DFT results

zinc-blende CdTe / AM05 / effective mass of electrons: 0.06 m0; vs measured: electron mass 0.096 m_e (cubic)
LN-type SnZnO₃ / GGA-PBE / calculated direct band gap: 0.828 eV; vs measured: band gap 3.4 eV
ZrCl₄ in P2/c / PBE+D3(BJ) (remark: doubtful) / effective mass of electrons: 3.06 m0
GdNa₃Br₆ in R3 / GGA-PBE / unit-cell edge length a: 7.462 Å / lattice constant c: 20.20 Å / ρ_calc: 3.610 g/cm³ / mean nearest-neighbour (NN) spacing: 2.886 Å / minimum distance from Br to its nearest neighbors: 2.841 Å / longest Br bond length in the first coordination shell: 3.112 Å
LiYCo2F8 in I422 / PBE+U / maximum site-projected spin moment: 2.800 Bohr magnetons
hcp Ni in P6₃/mmc / WC / electronic DOS in a window of about ±0.2 eV centered on the Fermi energy: 2.003 states/eV per atom / average v_F: 1.977 10⁵ m/s / spin polarisation near the Fermi level: -82.91 % / maximum site-projected spin moment: 0.676 Bohr magnetons / ΔE vs. FCC: 29.10 meV atom⁻¹; vs measured: Ni (fcc, Fm-3m): ordered moment 0.6 μB (for Ni, 0 K, neutron diffraction)
TiO2(B) in C2/m, -1% uniaxial strain along [010] / GGA-PBEsol / effective mass of electrons: 1.95 m0; vs measured: unstrained TiO2 (anatase, I41/amd): electron mass 1 m_e (smallest effective mass, slightly oxygen-deficient)
Ir₆Eu₆P₁₇ in I4̄3m / PBE+U / maximum site-projected spin moment: 6.680 Bohr magnetons
MnCdSe₂ in C2/m, +1% isotropic strain within the (010) plane / PET-OMat-S (machine-learned potential) / E_strained − E_unstrained: 1.248 meV atom⁻¹ / mean biaxial stress (tension positive): 0.885 GPa
ordered Ga₀.₅Al₀.₅P in Pmc2₁, uniaxially strained by -1.2% along [001] / GFN1-xTB (tight binding) / E_strained − E_unstrained: 1.325 meV atom⁻¹ / σ (uniaxial, tension positive): -1.616 GPa
MgI2O6 in P21, +4.5% shear strain between [010] and [001] / MACE-MPA-0+D3(BJ) (machine-learned potential) / E_strained − E_unstrained: 3.051 meV atom⁻¹ / tangential stress: 1.491 GPa
MoK₂Cl₃Br₃ in R3m, uniaxially strained by -2.25% along [0001] / GGA-PBE / magnetic moment per atom: 0.22 μB per atom
ordered Hf₀.₇₅Zr₀.₂₅N in P2/m / GGA-PBEsol / calculated electronic band gap: 0.00 eV
ordered Hf₀.₅Ti₀.₅TaSi₂ in Pmm2 / r²SCAN / volume: 16.1 Å³/atom
cubic CdSe in F4̄3m / PW91 / volume: 29.8 Å³/atom; vs measured: CdSe (P63mc): volume 28.05 Å³/atom (diffraction)
Hf4C3N in Pm-3m / GGA-PBE / electronic DOS in a window of about ±0.2 eV centered on the Fermi energy: 0.177 states/eV per atom